With DFT-LDA, we obtain for monoclinic Sr<sub>2</sub>ZnCd<sub>3</sub>Sn<sub>2</sub>Si<sub>2</sub> [#5] (at the lattice parameters of Sr<sub>2</sub>ZnCd<sub>3</sub>Ge<sub>2</sub>Si<sub>2</sub>) a theoretical E<sub>gap</sub> of 0.0 eV.
Calculations on trigonal TiPt<sub>2</sub>S<sub>5</sub>Se [#156] with DFT-LDA yield a theoretical E<sub>gap</sub> of 0.0 eV.
Calculations on Cd5Se4Te [R3m] with HSE06 hybrid DFT yield a theoretical E<sub>gap</sub> of 0.9 eV. In the lab, CdSe0.8Te0.2 (alloy, P63mc) shows a band gap of 1.56 eV (film, optical absorption).
With rVV10, we obtain for monoclinic NO<sub>2</sub> [#14] (4 GPa) a theoretical E<sub>gap</sub> of 2.2 eV.
With HSE06 hybrid DFT, we obtain for tetragonal BeAg2SnTe4 [I-4] a theoretical E<sub>gap</sub> of 1.2 eV.
Calculations on tetragonal Zr<sub>4</sub>TeSe<sub>3</sub> [#107] with DFT (PBEsol) yield a theoretical E<sub>gap</sub> of 0.0 eV.
With TASK, we obtain for Cd3STe2 [Imm2] (-1% biaxial strain in the (001) plane) a theoretical E<sub>gap</sub> of 1.8 eV.
Calculations on hexagonal Kr [#194] (3 GPa) with r2SCAN+SOC yield a theoretical E<sub>gap</sub> of 8.0 eV. Measurements on Kr (solid) at ambient pressure find a band gap of 11.6 eV (between occupied and unoccupied single-particle bands).
Calculations on zinc blende MgSe with vdW-DF-C09 yield a theoretical E<sub>gap</sub> of 2.8 eV. Measurements on it find a band gap of 4.05 eV (zinc blende, 300 K).
With HSE06 hybrid DFT, we obtain for CsRbHOI [Cm] (remark: doubtful: the cells may differ in a second way, such as a distortion that only some of them made, so their differences needn't come from the stated change) a theoretical E<sub>gap</sub> of 4.7 eV.
With M08-SO, we obtain for tetragonal CsRbK<sub>4</sub>Te<sub>2</sub>H<sub>2</sub> [#139] (-4.5% axial strain along [110] at fixed cross-section) a theoretical E<sub>gap</sub> of 4.6 eV.
With HSE06 hybrid DFT, we obtain for orthorhombic Ba<sub>6</sub>Na<sub>2</sub>CdIn<sub>3</sub> [#71] a theoretical E<sub>gap</sub> of 0.0 eV.